Computed values

Compound  Space group  Case  Theory  Remark  Result  observed
ordered W0.5Mo0.5S1.5Te0.5  Pmn2_1  2D form, 1 monolayer  MACE-MPA-0+D3(BJ) (machine-learned potential)  -  cleavage energy Ecl 0.5 J/m2  -
BiSbTe2Se  R3m  -  HSE06@PBE  -  theoretical minimum direct band gap 0.470 eV  -
AuCu3Sn4  C2/m  (0 1 0) face, film thickness 4.2 Å  DFT-PBEsol  -  mean nearest-neighbor separation 2.550 Å; slab thickness d between the centres of the outermost atoms 2.821 Å; min. internuclear distance 2.535 Å  -
ordered Cs0.75Rb0.25H  Pm-3m  -  SevenNet-0+D3(BJ) (machine-learned potential)  -  cell volume per atom 30 Å³/atom  -
ordered Sn0.5Ge0.5S  Cm  -  DFT-PBEsol  -  cell volume per atom 21 Å³/atom  -
InGa2Al3Te6  -  sheet  DFT (r2SCAN)  doubtful  valence band maximum below the vacuum level 5.3 eV  -
CuP2  P2_1/c  (0 0 1) face, film thickness 3.5 Å  MACE-MPA-0 (machine-learned potential)  -  surface energy 0.7 J/m2  -
zinc-blende SiGe  F-43m  (110) surface, 9.9 Å film, hydrogen-capped  hybrid DFT (HSE06)  -  valence band maximum below the vacuum level 4.9 eV  -
SiS2  -  sheet  DFT-PBE  -  a-axis length 5.935 Å; mean nearest-neighbor separation 2.145 Å; out-of-plane distance between the outermost atoms 3.055 Å; S–neighbour distance averaged over the 2 closest atoms 2.152 Å  -
PbGe  F-43m  (1 1 0) face, film thickness 4.5 Å  DFT-PBE  -  conduction band minimum below the vacuum level 4.0 eV  -
FeCo2  P-3m1  (0001) face, film thickness 18.5 Å  DFT (LDA)  doubtful: it includes the strain energy of another functional's geometry  surface energy 2.8 J/m2  -
α-Rh2O3  -  neutral hydrogen interstitial (H_i), 40-atom supercell, O-rich conditions  SevenNet-l3i5+D3(BJ) (machine-learned potential)  -  defect formation enthalpy ΔHf 0.3 eV  -
orthorhombic MoGe2  -  (0 0 1) face, film thickness 8.5 Å  PET-MAD-S 1.6 (machine-learned potential)  -  surface energy 2.5 J/m2  -
Tl2BiSbSe4  C2/m  (0 1 0) face, film thickness 10.5 Å  hybrid DFT (HSE06)  -  conduction band minimum below the vacuum level 4.3 eV  -
NiAs-type NiTe  -  neutral tellurium-on-nickel antisite (Te_Ni), +0.5% biaxial strain in the (0001) plane, 32-atom supercell  DFT-PBEsol  -  average displacement of first-nearest-neighbor atoms away from the defect site 0.206 Å; largest displacement magnitude among host-lattice atoms 0.254 Å  -
Mn2AlB2 MAB phase  Cmmm  molybdenum incorporated on the manganese sublattice (Mo_Mn), 1 in every 10 substituted  DFT-PBE  -  a-axis length 2.909 Å; lattice constant b 11.13 Å; c-axis length 2.881 Å; doped-site bond distance d_avg, averaged over the 6 nearest neighbours 2.237 Å; ΔV/V (per-atom volumes) 2.879 %  -
Ge2BiSb3Te8  Pm  2D form, 1 monolayer  HSE06@PBE  doubtful  conduction band minimum below the vacuum level 4.6 eV  -
ordered Al0.5In0.5P  P-4m2  -  GFN1-xTB (tight binding)  -  VRH shear modulus G 29.15 GPa; VRH Young's modulus 76.74 GPa; mixing enthalpy with respect to F-43m AlP and F-43m InP -193.2 meV atom⁻¹; Poisson's ratio (Voigt–Reuss–Hill average) 0.316; polycrystalline P-wave velocity 5.520 km/s; isotropic aggregate VS 2.861 km/s  -
Na2PtC2  P-3m1  (11-20) surface, 9.1 Å film  DFT-PBE  -  conduction band minimum below the vacuum level 3.3 eV  -
B20 FeSi  -  arsenic incorporated on the silicon sublattice (As_Si), 1 in every 16 substituted  DFT (r2SCAN)  doubtful: the cells may be in different spin or electronic states, so their differences needn't come from the stated change  substitutional energy 1.0 eV  -
Cd8S7Se  Cmmm  P substituting for S (site 2 of 3), 7.14% P  DFT (LDA)  doubtful: the moment doesn't fit the electron count, so bands are partly filled on this k-mesh  net μ_spin per cell 0.531 μ_B; max. atomic spin moment ms 0.169 μ_B  -
SrTiO3  Amm2  neutral oxygen vacancy (V_O) (5-fold site), calculated in a cell of 30 atoms  DFT-PBE  doubtful  net μ_spin per cell 0.224 μ_B; max. atomic spin moment ms 0.043 μ_B  -
CoPtSi4  R-3m  gallium incorporated on the platinum sublattice (Ga_Pt), 14.3% Ga doping  DFT-PBE  -  a-axis length 3.903 Å; c-axis length 19.92 Å; doped-site bond distance d_avg, averaged over the 8 nearest neighbours 2.561 Å; ΔV/V (per-atom volumes) 0.629 %  -
dhcp Co  P63/mmc  (0001) surface, 4.0 Å film  DFT (LDA)  -  work function 5.4 eV  Co (hcp, P63/mmc): work function 5.1 eV ((0001) face, 300 K, photoemission)
Nb2Mo3  C2/m  (1 0 0) face, film thickness 6.5 Å  rev-vdW-DF2  -  density of states within about 0.2 eV of the Fermi energy 1.188 states/eV per atom  -
SnC3O8  C2  Al substituting for C (site 2 of 2), 1 in 6  DFT-PBEsol  doubtful  substitutional energy -4.4 eV  -
NbSSe  P-6m2  bismuth incorporated on the niobium sublattice (Bi_Nb) (next to 6 S), 1 in every 8 substituted  DFT (LDA)  -  density of states within about 0.4 eV of the Fermi energy 0.565 states/eV per atom  -
TiNiSi2  Pmn2_1  (1 0 0) face, film thickness 7.6 Å  DFT (r2SCAN)  -  theoretical band gap 0.0 eV  -
TiTaSi4  C2  Ge substituting for Si (site 1 of 4), 1 in 20  SevenNet-l3i5 (machine-learned potential)  -  substitutional energy 0.3 eV  -
CsRb3H4  Pm-3m  Ba substituting for Cs, 1 in 4  DFT (LDA)  -  theoretical maximum gap around the Fermi energy 2.041 eV; theoretical HOMO-LUMO gap 0.000 eV  -
AgP2SbSe6  C2  sheet, 2 layers  DFT-PBE  -  valence band maximum below the vacuum level 5.3 eV  -
BPC2  P222_1  (1 1 0) face, film thickness 11.4 Å  DFT-PBEsol  -  mean nearest-neighbor separation 1.646 Å; slab thickness d between the centres of the outermost atoms 10.62 Å; min. internuclear distance 1.483 Å  -